Q: What does PET-OMAD-S (machine-learned potential) give for osarsite (OsAsS) (P2_1/c, no. 14)?
A: The Voigt–Reuss–Hill shear modulus is 110.9 GPa, the VRH Young's modulus is 272.9 GPa, the Poisson's ratio (Hill) is 0.230, the longitudinal sound velocity vl (polycrystalline) is 5.580 km/s, the aggregate shear-wave velocity VS is 3.304 km/s and the elastic Debye temperature θD is 430.7 K.

Q: What does EAM (force field) give for TaMo2 (I4/mmm, no. 139)?
A: The Voigt–Reuss–Hill shear modulus is 100.1 GPa, the VRH Young's modulus is 263.4 GPa, the single-crystal elastic constant C11 is 360.6 GPa, the single-crystal elastic constant C12 is 176.8 GPa, the single-crystal elastic constant C13 is 174.3 GPa and the single-crystal elastic constant C33 is 371.0 GPa.

Task: estimate the GW (G0W0 from PBE) result for zinc-blende BP (F-43m, no. 216) (+2% uniaxial strain along [111], other dimensions held).
Answer: calculated E_gap 1.9 eV
Experiment gives unstrained BP (F-43m) a band gap of 2.1 eV (indirect).

Q: What does DFT-PBEsol give for wurtzite ZnO (P63mc) (+1.2% biaxial strain in the (0001) plane)?
A: The atomic volume is 12 A^3/atom.
When unstrained ZnO (P63mc) is measured, the volume is 11.90 Å³/atom (293 K, diffraction).